{"compound": "tetragonal YBiV2O8", "space_group": "I-4m2, No. 119", "method": "HSE06", "lattice constant a [Å]": 7.220, "lattice parameter c [Å]": 6.336}
{"compound": "tetragonal Cd5S2Se3", "space_group": "I-4m2, No. 119", "system": "(100) slab, slab thickness = 6.3 Å", "method": "r2SCAN", "EA [eV]": 3.99}
{"compound": "Y6MnSn2", "system": "slab cut parallel to the (10-10) plane, approximately 14 Å thick, indexed in the ordered unit cell, with Pb on the outermost Sn sites", "method": "HSE12", "vacuum work function [eV]": 3.12}
{"compound": "cubic Ba2ZrTiO6", "space_group": "Fm-3m, No. 225", "system": "lanthanum dopant on a zirconium site, 1 out of 4", "method": "HSE06", "remark": "doubtful", "net spin magnetic moment per cell [Bohr magnetons]": 1}
{"compound": "cubic TmNi4In", "space_group": "F-43m, No. 216", "method": "PBEsol", "lattice constant a [Å]": 6.917, "measured": "a = 6.994 Å (diffraction)"}
{"compound": "CoGa2", "space_group": "Fddd", "system": "(010) surface, 8.7 Å film", "method": "r2SCAN", "vacuum work function [eV]": 4.65}
{"compound": "tetragonal Sr2Pd", "space_group": "I4/mcm, No. 140", "system": "(100) slab, slab thickness = 14.9 Å", "method": "r2SCAN", "mean distance to the closest neighbouring atom [Å]": 3.045, "separation of the film's two opposite outermost atomic planes [Å]": 14.03, "minimum interatomic distance [Å]": 2.975}
{"compound": "hexagonal Zr5Ir3", "space_group": "P63/mcm, No. 193", "system": "titanium dopant on a zirconium site (8-fold site), 1 out of 20", "method": "PBEsol", "substitutional energy [eV]": -0.20}